First-principles data

tetragonal Mg2PbSiP4 [I-4, No. 82], at 10 gigapascals / r²SCAN+rVV10 / mean atomic volume: 20.8 Å³ per atom
rhombohedral NaLiTaNbO6 [R3, No. 146], ε_biax = +1.5% in the (0001) plane / PBEsol / mean atomic volume: 11.6 Å³ per atom
tetragonal Cd5S4Se [I4/mmm, No. 139] / LDA / mean atomic volume: 19.7 Å³ per atom
β-SnS [Cmcm], -1.5% biaxial strain in the (100) plane / PBE / mean atomic volume: 24.3 Å³ per atom [measured: unstrained SnS (Pnma): volume 24.31 Å³/atom (diffraction)]
tetragonal potassium hexabromostannate, uniaxially strained by +1% along [100] / MACE-MPA-0 (machine-learned potential) / mean atomic volume: 36.5 Å³ per atom
trigonal CoAuAl3 [P3m1, No. 156], uniaxially strained by -2% along [0001] / MACE-MPA-0 (machine-learned potential) / mean atomic volume: 15.3 Å³ per atom
trigonal GaAl2N3 [P3m1, No. 156] / r²SCAN / mean atomic volume: 10.9 Å³ per atom
tetragonal Fe3PtNi [P4mm, No. 99] / MACE-MPA-0 (machine-learned potential) / mean atomic volume: 12.7 Å³ per atom
tetragonal InPS4 [I-4, No. 82] / TPSS / mean atomic volume: 25.9 Å³ per atom [measured: volume 23.87 Å³/atom (diffraction)]
trigonal Hg3S2Se [P3m1, No. 156] / Stillinger-Weber (force field) / mean atomic volume: 26.1 Å³ per atom
wurtzite AlN [P63mc], -0.5% biaxial strain in the (10-10) plane / MEAM (force field) / mean atomic volume: 10.4 Å³ per atom [measured: unstrained AlN (P63mc): volume 10.43 Å³/atom (diffraction)]
orthorhombic RbCoInF6 [Imma, No. 74] / PBE+U / mean atomic volume: 17.9 Å³ per atom
rhombohedral Y2Pt2SiTe [R3m, No. 160] / LDA / mean atomic volume: 21.8 Å³ per atom
titanium nitride / WC / mean atomic volume: 9.3 Å³ per atom [measured: volume 9.51 Å³/atom (diffraction)]
trigonal Au3In [P-3m1, No. 164] / PBEsol / mean atomic volume: 18.5 Å³ per atom [measured: Au3In (Pmmn): volume 17.98 Å³/atom (diffraction)]
monoclinic TiPt3Si3Ge [Pm, No. 6] / PBE / mean atomic volume: 16.0 Å³ per atom
tetragonal YHfN2 [P4/mmm, No. 123] / PBEsol / mean atomic volume: 12.6 Å³ per atom
stishovite (SiO2) [P42/mnm] / AM05 / mean atomic volume: 7.9 Å³ per atom [measured: volume 7.77 Å³/atom (300 K, diffraction)]
hexagonal NaLiTe2 [P6_3/mmc, No. 194], at 1.5 gigapascals / SevenNet-0 (machine-learned potential) / mean atomic volume: 27.3 Å³ per atom
In4Cl3Br [P4/mmm] / PET-MAD-S 1.6 (machine-learned potential) / mean atomic volume: 28.6 Å³ per atom
Tl2SnCl6 [Fm-3m], -3.6% biaxial strain in the (001) plane / LDA / mean atomic volume: 23.3 Å³ per atom [measured: unstrained Tl2SnCl6 (Fm-3m): volume 27.53 Å³/atom (diffraction)]
Sc3InO6 [R3], -1.2% uniaxial strain along [0001] / PBE / mean atomic volume: 12.2 Å³ per atom
RuSn2 [I4/mcm], at 10 GPa / PET-MAD-S 1.6 (machine-learned potential) / mean atomic volume: 18.1 Å³ per atom [measured: RuSn2 (I4/mcm) at ambient pressure: volume 19.37 Å³/atom (diffraction)]
monoclinic Ge2Si5C5 [Cm, No. 8], at 8 gigapascals / PBE (remark: doubtful: the cells may differ in a second way, such as a distortion that only some of them made, so their differences needn't come from the stated change) / mean atomic volume: 12.5 Å³ per atom
monoclinic Zr2CoNiSi4 [Pm, No. 6] / CHGNet 0.3.0 (machine-learned potential) / mean atomic volume: 14.9 Å³ per atom
cubic BaZrO3 [Pm-3m] / AM05 / mean atomic volume: 14.7 Å³ per atom [measured: volume 14.73 Å³/atom (diffraction)]
WMoN2 [P3m1] / PBE / mean atomic volume: 10.2 Å³ per atom
monoclinic Sn4SiGe3 [Pm, No. 6] / MACE-MPA-0 (machine-learned potential) / mean atomic volume: 28.5 Å³ per atom
tetragonal HfWO5 [I4mm, No. 107] / PBE / mean atomic volume: 19.7 Å³ per atom
MoRh9 [P-6m2] / r²SCAN / mean atomic volume: 13.9 Å³ per atom
TiO2 [P3221] / rigid-ion Morse (force field) / mean atomic volume: 19.2 Å³ per atom [measured: TiO2 (P42/mnm): volume 10.39 Å³/atom (300 K, diffraction)]
tetragonal tungsten digermanide [I4/mmm, No. 139], at 4.5 gigapascals / PBE / mean atomic volume: 15.2 Å³ per atom